Calculated properties

| Formula | Symmetry | System | Theory | Remark | Volume [A^3/atom] | observed |
|---|---|---|---|---|---|---|
| NdV16Ga12 | R3m | - | DFT (PBE) | - | 14.9 | - |
| anatase TiO2 | - | - | r2SCAN meta-GGA | - | 11.4 | volume 11.36 Å³/atom (diffraction) |
| Y2La4O9 | No. 12 | +1.6% (001) biaxial strain | DFT (PBE) | - | 15.9 | - |
| HfV2Nb2N5 | I4mm | - | DFT (PBEsol) | - | 10.0 | - |
| WRuHfN3 | No. 107 | - | DFT (PBEsol) | - | 10.7 | - |
| Al3NAs2 | No. 44 | - | DFT (PBEsol) | - | 17.8 | - |
| ordered GaTe0.25Se0.75 | No. 156 | - | RPBE+D3 | - | 27.0 | - |
| Cd4Se2STe | Pmm2 | +1.5% uniaxial strain along [100] | DFT (PBE) | - | 30.4 | - |
| AgSbAsI | No. 26 | - | PET-OMAD-S (machine-learned potential) | doubtful: it relaxed to a cell whose proportions differ from the given one's by over 8% | 26.8 | - |
| MgGePBi | No. 160 | external pressure of 4 GPa | DFT (PBE) | - | 24.2 | - |
| ilmenite-type SnMnO3 | - | -1.5% (0001) biaxial strain | r2SCAN meta-GGA | - | 11.9 | unstrained SnMnO3 (R-3): volume 12.02 Å³/atom (diffraction) |
| Mg2GeZnS4 | No. 99 | - | DFT-LDA | doubtful: the cell isn't fully relaxed | 17.2 | - |
| CdZnSSe | P3m1 | +1% biaxial strain in the (0001) plane | DFT (PBE) | - | 25.2 | - |
| NiCo3Si4 | No. 146 | [0001] axis strained uniaxially by +2.4% | AM05 | - | 10.8 | - |
| Ni2YB2Ge | No. 139 | - | PET-OMat-S (machine-learned potential) | - | 13.4 | - |
| MnNaAs | No. 129 | - | DFT (PBE) | - | 20.0 | volume 20.87 Å³/atom (diffraction) |
| Y3Ni13B2 | P6/mmm | at 4.5 GPa | DFT (PBEsol) | - | 12.0 | - |
| NbYO4 | No. 115 | external pressure of 6 GPa | SevenNet-l3i5 (machine-learned potential) | - | 11.3 | NbYO4 (C2/c) at ambient pressure: volume 12.22 Å³/atom (diffraction) |
| Ba2ZrTiO6 | P4mm | started as Cm | DFT (PBEsol) | - | 13.8 | - |
| LiInO | No. 123 | - | WC | - | 13.5 | - |
| Ti2NbZrSi4 | No. 47 | - | PET-OMat-S (machine-learned potential) | - | 16.0 | - |
| hcp Ag | No. 194 | hcp (A3) input geometry | EAM (force field) | - | 17.2 | volume 17.81 Å³/atom (diffraction) |
| AlCd3Ni3As | No. 25 | - | DFT (PBEsol) | - | 15.3 | - |
| Ga3Al3N5As | Cm | - | PET-OMat-S (machine-learned potential) | - | 12.8 | - |
| beta-cristobalite-type GeO2 | No. 122 | - | r2SCAN meta-GGA | - | 16.0 | GeO2 (P42/mnm): volume 9.21 Å³/atom (diffraction) |
| Y2Si3N4O3 | No. 113 | - | MACE-MPA-0 (machine-learned potential) | - | 12.0 | - |
| Ga4N3F3 | C2 | - | SevenNet-0 (machine-learned potential) | - | 11.1 | - |
| Al6CuPt2 | No. 164 | external pressure of 6 GPa | DFT (PBEsol) | - | 15.9 | - |
| Mn5B2Si | No. 140 | - | DFT (PBE) | - | 9.9 | - |
| ordered InAs0.75P0.25 | No. 215 | - | SCAN | - | 27.5 | - |
| LaCsNF | No. 160 | [11-20] axis strained uniaxially by +1.5% | PBE+D3(BJ) | - | 22.8 | - |
| RbC8 | No. 191 | -3% (0001) biaxial strain | DFT (PBE) | doubtful | 14.2 | - |